Computed values

Crystal; Space group; System; Method; Volume [Å³ per atom]; measured
Ru-Mo compound RuMo4; I4/mmm, No. 139; P = 1.5 GPa; PBE; 16; -
Ga2SeS; P3m1, No. 156; uniaxial strain ∥ [1-100]: -1%; PBE+D3(BJ); 23; -
strontium palladium oxide (Sr2PdO3); Immm, No. 71; +3.6% (001) biaxial strain; r2SCAN; 16; unstrained Sr2PdO3 (Immm): volume 15.10 Å³/atom (diffraction)
zirconium niobium fluoride (ZrNbF6); Fm-3m, No. 225; -1.5% (001) biaxial strain; PBEsol; 17; -
In7AlP2As6; Pm, No. 6; P = 6 GPa; PBE; 25; -
tungsten molybdenum selenide (W2MoSe9); Cmmm, No. 65; -; r2SCAN; 32; -
TaSiC2; P3m1, No. 156; -; MACE-MPA-0 (machine-learned potential); 12; -
W3Ge2Si4; Fmm2, No. 42; +1.6% (010) biaxial strain; r2SCAN; 14; -
Ti-Ta-W-Cr compound TiTa2W2Cr; C2/m, No. 12; uniaxial strain ∥ [100]: +1.2%; PBEsol; 16; -
InGa2As2Sb; Imm2, No. 44; +2% (001) biaxial strain; PBEsol; 27; -
half-Heusler ScNiBi; -; -; SevenNet-l3i5 (machine-learned potential); 20; -
cadmium mercury selenide (Cd2HgSe3); P3m1, No. 156; -; PBE; 30; -
molybdenum tungsten selenide (Mo2WSe9); P-3m1, No. 164; -; PBEsol; 29; -
TiVO4; I-4m2; +0.5% uniaxial strain along [001]; PBE; 11; -
Ga4PAs2Sb; Pmm2; -; MACE-MPA-0 (machine-learned potential); 24; -
Ge3Si5; Amm2, No. 38; +1.5% (001) biaxial strain; r2SCAN; 21; -
ZrSiSe4; P-4m2; at 2 GPa; PBEsol; 22; -
cadmium tin oxide (CdSnO2); P4/nmm, No. 129; P = 3 GPa; PET-OMat-S (machine-learned potential); 20; -
CdPbSi2O7; C2, No. 5; -; PBE+D3(BJ); 13; -
anatase-type SnO2; I4_1/amd, No. 141; -; LDA; 13; SnO2 (P42/mnm): volume 11.91 Å³/atom (diffraction)
YLuSi2O7; C2, No. 5; uniaxial strain ∥ [001]: +0.8%; PBEsol; 13; -
Au-Pd-Sn compound Au3Pd5Sn8; Pm, No. 6; -; MACE-MPA-0 (machine-learned potential); 22; -
gallium aluminum nitride (GaAlN2); R3m, No. 160; R3m site ordering, fraction of unlike pairs = 25%; SevenNet-0+D3(BJ) (machine-learned potential); 11; -
hafnium ruthenium nitride (Hf2RuN3); I4/mmm, No. 139; -; PET-OMat-S (machine-learned potential); 11; -